Simulation summary

PdPtSi₂ in Pmn2₁
functional: DFT-PBE
density of states N(E) averaged over approximately EF ± 0.4 eV: 0.265 states/eV per atom
E − E(P21/m ordering): 3.788 meV per atom

double perovskite MoNiBa₂O₆
functional: HSEsol
remark: not the ground state
net magnetic moment μ: 0.2 μB per atom

GeHfO₄ in P3̄m1, P3m1 configuration, 25% heteroatomic pairs
functional: r²SCAN+rVV10
V/N: 25 Å^3/atom
observed: GeHfO4 (I41/a): volume 10.34 Å³/atom (diffraction)

Li₄Cl₃Br in C2/m
functional: DFT (r2SCAN)
remark: doubtful
hole effective mass (harmonic mean over directions): 1.071 m0